cubic BaFeO3 (P = 6 GPa) was studied in r2SCAN, where its theoretical band gap equals 0.00 eV.

Within PBEsol+DMFT, karelianite (vanadium sesquioxide) (-1.2% equibiaxial strain in (10-10)) is found to have a largest lasting moment of a d shell in the paramagnet of 1.618 μB, a largest instantaneous moment of a d shell of 2.057 μB and a mass enhancement of the quasiparticles of 4.748.

Experiment gives InGaO3 (P63/mmc) a volume of 11.42 Å³/atom (diffraction). hexagonal InGaO3 (space group No. 194) was studied in CHGNet 0.3.0 (machine-learned potential), where its volume equals 12.0 Å³/atom.

tetragonal Cs2SeI4 (space group No. 139) (+1.5% equibiaxial strain in (001)) was studied in TM, where its volume equals 50.7 Å³/atom.

Within PBEsol, monoclinic Ag2CdSiSe3Te (space group No. 8) (remark: without LO-TO splitting) is found to have a highest zone-center phonon of 392 cm-1.

In the lab, unstrained CaSe (NaCl type, Fm-3m) shows a band gap of 3.85 eV (single crystal, 2 K, indirect, X conduction band to Γ valence band). Within DD-RSH-CAM, rock-salt calcium selenide (space group No. 225) (+0.5% uniaxial strain parallel to [111]) is found to have a theoretical band gap of 3.55 eV.

Within r2SCAN, SrYScTe4 (space group P2/m) is found to have a volume of 36.1 Å³/atom.

tetragonal Ta2Ag (space group No. 129) was studied in HSE06 (remark: without LO-TO splitting), where its highest zone-center phonon equals 188 cm-1.

SrAg2Y (space group Fm-3m) (on the lattice of SrMg2Y) was studied in PBEsol, where its density of states within about 0.2 eV of the Fermi level equals 0.896 states/eV per atom, its mean Fermi velocity equals 4.773 10⁵ m/s, its Drude plasma energy (mean over directions) equals 4.685 eV and its resistivity times mean free path, ρλ (mean over directions) equals 12.50 10⁻¹⁶ Ω m².

Measurements on In0.25Ga0.75N (alloy, P63mc) find a band gap of 2.55 eV (film, 105 nm, 295 K, optical transmission). Within r2SCAN0, orthorhombic ordered In0.25Ga0.75N (space group No. 38) is found to have a theoretical smallest direct gap of 2.929 eV.

Within r2SCAN+D3(BJ), monoclinic AgPCO (space group No. 11) is found to have a density of 3.627 g/cm³, a mean distance to the nearest neighbour of 1.610 Å, a lattice constant a of 4.333 Å, a lattice constant b of 5.843 Å, a β of the conventional cell of 99.62 ° and a mean distance from the P site to its first shell of neighbours of 1.665 Å.

Within SG4, Al3BN2As2 (space group Cm) is found to have a density of states within about 0.2 eV of the Fermi level of 0.069 states/eV per atom.